DFT results

Calculations on tetragonal In$_2$Au$_4$PBi [#139] with DFT (PBEsol) yield a shear modulus (VRH average) of 13.04 GPa, a modulus of elasticity (Hill average) of 37.29 GPa and a VRH Poisson's ratio of 0.430.
With PET-OMat-S (machine-learned potential), we obtain for monoclinic TaNb [#11] a shear modulus (VRH average) of 21.97 GPa, a modulus of elasticity (Hill average) of 63.25 GPa, a VRH Poisson's ratio of 0.440, a longitudinal acoustic velocity (polycrystalline average) of 4.058 km/s, a transverse elastic wave velocity in the polycrystal of 1.330 km/s and a Θ$_D$ (elastic) of 171.0 K. In experiments on TaNb (alloy, Im-3m), the Debye temperature is 260 K (calorimetric, low-temperature specific heat).
With DFT (PBEsol), we obtain for AgBr6Na2Tl [R3] a shear modulus (VRH average) of 6.74 GPa, a modulus of elasticity (Hill average) of 18.62 GPa, an elastic stiffness coefficient c$_{11}$ of 34.94 GPa, an elastic stiffness coefficient c$_{12}$ of 22.41 GPa, an elastic stiffness coefficient c$_{13}$ of 21.19 GPa and an elastic stiffness coefficient c$_{33}$ of 34.65 GPa.
Calculations on RbScGeCl6 [P312] with MACE-MPA-0 (machine-learned potential) yield a shear modulus (VRH average) of 4.82 GPa, a modulus of elasticity (Hill average) of 12.91 GPa, an elastic stiffness coefficient c$_{11}$ of 27.84 GPa, an elastic stiffness coefficient c$_{12}$ of 16.77 GPa, an elastic stiffness coefficient c$_{13}$ of 9.12 GPa and an elastic stiffness coefficient c$_{33}$ of 11.77 GPa.
Calculations on hexagonal Rb$_2$AgAuTe$_2$ [#187] with N12 yield a shear modulus (VRH average) of 14.12 GPa, a modulus of elasticity (Hill average) of 35.86 GPa, an elastic stiffness coefficient c$_{11}$ of 69.52 GPa, an elastic stiffness coefficient c$_{12}$ of 33.85 GPa, an elastic stiffness coefficient c$_{13}$ of 8.67 GPa and an elastic stiffness coefficient c$_{33}$ of 27.87 GPa.
Calculations on tetragonal AgIn$_2$AsTe$_2$ [#119] with PET-MAD-S 1.6 (machine-learned potential) yield a shear modulus (VRH average) of 15.80 GPa, a modulus of elasticity (Hill average) of 42.49 GPa, an elastic stiffness coefficient c$_{11}$ of 70.84 GPa, an elastic stiffness coefficient c$_{12}$ of 24.91 GPa, an elastic stiffness coefficient c$_{13}$ of 39.00 GPa and an elastic stiffness coefficient c$_{33}$ of 62.66 GPa.
With PET-OMAD-S (machine-learned potential), we obtain for orthorhombic BaScCuTe$_3$ [#63] a shear modulus (VRH average) of 23.35 GPa, a modulus of elasticity (Hill average) of 58.87 GPa, a VRH Poisson's ratio of 0.261, a longitudinal acoustic velocity (polycrystalline average) of 3.416 km/s, a transverse elastic wave velocity in the polycrystal of 1.944 km/s and a Θ$_D$ (elastic) of 211.4 K.
Calculations on cubic ScRh$_3$C [#221] with DFT (PBEsol) yield a shear modulus (VRH average) of 100.6 GPa, a modulus of elasticity (Hill average) of 264.8 GPa, an elastic stiffness coefficient c$_{11}$ of 400.9 GPa, an elastic stiffness coefficient c$_{12}$ of 159.8 GPa, an elastic stiffness coefficient c$_{44}$ of 89.11 GPa and a VRH Poisson's ratio of 0.316.